{"formula": "hexagonal diamond Si", "sg": "P63/mmc", "case": "+1% uniaxial strain along [1-100]", "xc": "GW (G0W0@PBE)", "calculated band gap [eV]": 0.84, "measured": "unstrained Si (4-layer polytype, P63/mmc): band gap = 1.2 eV (optical transmission)"}